DFT results

monoclinic MoS4Se2W2 (Cm, monoclinic) | PBE+D3(BJ) | volume 18.1 Å³ per atom
rhombohedral indium aluminum oxide (InAlO3) (R3c, rhombohedral), substitutional Pb impurity at the In site, substitution level 1/8 | RPBE (remark: doubtful: it includes the strain energy of another functional's geometry) | substitution energy 2.35 eV
AlNZr2 MAX phase | DFT-PBEsol | density of states within about 0.4 eV of the Fermi level 0.375 states/eV per atom
monoclinic scandium gallium aluminum nitride (Sc3Ga2AlN6) (Cm, monoclinic), neutral Ga vacancy (site 2 of 2), 36 atoms/cell | r2SCAN+rVV10 (remark: doubtful) | net spin moment of the cell 3 μB
romarchite (OSn), two-dimensional structure, 2-layer-thick film | DFT (LDA) | calculated band gap 1.06 eV; vs experiment: OSn (P4/nmm): optical gap = 4.2 eV (nanostructure, 1 layer, electron energy-loss onset)
triclinic intermetallic Ru3Ga4 (P-1, triclinic), neutral Ru vacancy (10-fold site), gallium-rich, 35 atoms/cell | DFT-PBEsol | formation energy 0.78 eV
rock-salt HfN, (001) slab, d_slab = 6.7 Å | DFT-PBE (remark: doubtful: it includes the strain energy of another functional's geometry) | surface energy 1.56 J/m²
trigonal Se7TeW4 (P3m1, trigonal), neutral Se vacancy (site 2 of 7), 36-atom host supercell, chemical potentials taken from the elemental phases | MACE-MPA-0+D3(BJ) (machine-learned potential) | formation energy 3.26 eV
monoclinic BOS2Sc (Cc, monoclinic) | DFT (LDA) | formation energy -1.95 eV per atom
B1 CZr | DFT (r2SCAN) | density of states within about 0.4 eV of the Fermi level 0.135 states/eV per atom
Mg2SiSe6S (R3) | PET-OMat-S (machine-learned potential) (remark: doubtful: it includes the strain energy of another functional's geometry) | formation energy -0.48 eV per atom
orthorhombic Al2Ga4N3P3 (C222, orthorhombic) | PET-OMAD-S+D3(BJ) (machine-learned potential) | volume 14.7 Å³ per atom